Computed values

compound & space group & system & measured & theory & remark & result \\
\hline
Ge2 O8 Ti1 Zr1 & I$\bar{4}$ & - & - & PBEsol & - & highest zone-centre vibration of the computed cell 771.0 cm⁻¹ \\
Ge2 S1 Se2 Sn2 Te1 & Pm & - & - & optB88-vdW & - & mean electron mass 0.30 m_e \\
NiSi & - & (100) film, about 10 Å thick, with Ge for the outermost Si & - & PBE & - & work function 4.65 eV \\
barium iodide (BaI$_2$) & P$\bar{6}$2m & - & - & PBE0 & - & calculated widest gap near the Fermi level 4.546 eV; calculated gap between filled and empty levels 4.546 eV \\
yttrium tantalum niobium oxide Y$_2$TaNbO$_8$ & C222 & - & - & PBE & - & volume 15.0 Å³/atom \\
barium strontium zirconium oxide Ba$_3$SrZr$_4$O$_{12}$ & Im$\bar{3}$m & - & - & rigid-ion Morse (force field) & doubtful: the cell and its end members may not have kept one structure & energy of mixing from BaZrO3 and SrZrO3 in the Pm-3m structure 0.069 meV/atom \\
In3GaSe3S & P3m1 & Cd substituting for Ga, 1 in 4 & - & vdW-DF-C09 & doubtful & net spin moment of the cell 0.000 μB; largest spin moment on one atom 0.000 μB \\
zinc oxide (ZnO) & P4$_2$/mnm & (100) facet, d$_{slab}$ = 8.3 Å & ZnO (P63mc): ionisation energy 7.92 eV & PBE0@PBE & - & ionization energy 7.46 eV \\
Ge1 Sb4 Sn1 Te8 & Cm & - & - & PBE+D3 & - & volume 32.3 Å³/atom \\
CoPtNi & P3m1 & (11-20) surface, 6.6 Å film & - & PBE & - & work function 4.74 eV \\
calcium strontium fluoride CaSrF$_4$ & R$\bar{3}$m & - & - & PBE & - & calculated widest gap near the Fermi level 7.034 eV; calculated gap between filled and empty levels 7.034 eV \\
niobium tungsten sulfide NbWS$_4$ & P$\bar{6}$m2 & tantalum atom occupying a niobium lattice site, 1 out of 4 & - & PBE & doubtful: it includes the strain energy of another functional's geometry & substitution energy -0.18 eV \\
Ge1 N8 Si2 Sn1 Zn4 & P1 & - & - & PBEsol & - & volume 11.3 Å³/atom \\
As1 La4 N3 & Pm$\bar{3}$m & - & - & MACE-MPA-0 (machine-learned potential) & - & volume 21.5 Å³/atom \\
Cu3PSe4 & Pmn21 & neutral P vacancy, 32-atom cell, from the pure elements & - & PBE & doubtful: it includes the strain energy of another functional's geometry & defect formation energy 1.26 eV \\
magnesium cadmium lead oxide MgCdPb$_2$O$_4$ & I4mm & - & - & rVV10 & - & calculated band gap 0.23 eV \\
niobium molybdenum nitride NbMoN$_2$ & P6$_3$/mmc & bismuth atom occupying a niobium lattice site, 1 out of 8 & - & PET-MAD-S 1.6 (machine-learned potential) & - & substitution energy 5.74 eV \\
Hg5 S1 Te4 & Imm2 & - & - & PBE+D3 & doubtful: it includes the strain energy of another functional's geometry & energy of formation -0.16 eV/atom \\
iron vanadium nitride Fe$_2$VN$_3$ & P3m1 & (11$\bar{2}$0) facet, d$_{slab}$ = 6.0 Å & - & PBEsol & - & density of states within about 0.2 eV of the Fermi level 0.799 states/eV per atom; spin polarisation near the Fermi level -12.28 %; largest spin moment on one atom 0.763 μB \\
Ag-Cu-Sn compound Ag$_2$CuSn & P2$_1$/m & (010) facet, d$_{slab}$ = 6.8 Å & - & LDA & - & work function 4.61 eV \\
zinc-blende cadmium telluride & F$\bar{4}$3m & - & volume 34.01 Å³/atom (diffraction) & Stillinger-Weber (force field) & - & volume 34.4 Å³/atom \\
barium platinum phosphide BaPtP & P2$_1$3 & rubidium atom occupying a barium lattice site, 1 out of 8 & - & r²SCAN & - & lattice constant a 6.567 Å; mean distance from the doped site to its 20 nearest neighbours 3.684 Å; change in volume per atom -0.021 % \\
ruthenium iridium oxide RuIrO$_4$ & P$\bar{4}$2$_1$m & (100) facet, d$_{slab}$ = 6.7 Å & - & LDA & - & work function 5.82 eV \\
Ge4 S1 Sn1 Te4 & R3m & - & - & PET-MAD-S 1.6 (machine-learned potential) & - & lowest optical phonon at the zone centre (negative if imaginary) 33.23 cm⁻¹ \\
YCo4B & P6/mmm & - & ordered moment 1.6 μB (powder, for Co, neutron diffraction) & PBEsol & - & density of states within about 0.4 eV of the Fermi level 1.135 states/eV per atom; spin polarisation near the Fermi level -52.90 %; largest spin moment on one atom 1.565 μB \\
Ga-Al compound GaAl$_7$ & Cmmm & neutral vacant gallium site, supercell of 32 atoms & - & PBEsol & - & density of states within about 0.4 eV of the Fermi level 0.408 states/eV per atom \\
zinc platinum arsenide ZnPtAs$_2$ & R3m & - & - & PBE & - & volume 22.6 Å³/atom \\
S3 Se1 Ti2 & P3m1 & neutral vacant titanium site (next to 6 S), 24-atom host supercell, chemical potentials taken from the elemental phases & - & r²SCAN+rVV10 & doubtful: it includes the strain energy of another functional's geometry & defect formation energy 6.07 eV \\
BiCuSeO & P4/nmm & (100) surface, 7.9 Å film & - & RPBE & - & electron affinity 3.60 eV \\
Co2HfSi2 & I4/mmm & - & - & PET-OMat-S (machine-learned potential) & - & volume 13.4 Å³/atom \\
Mo1 S2 Se2 W1 & P3m1 & neutral vacant selenium site (site 3 of 4), 36-atom host supercell, chemical potentials taken from the elemental phases & - & PBE+D3(BJ) & - & defect formation energy 2.84 eV \\
Br1 Ge1 I1 & P3m1 & free-standing 2D crystal, layer count 1 & - & HSE06@PBE & - & calculated band gap 3.13 eV \\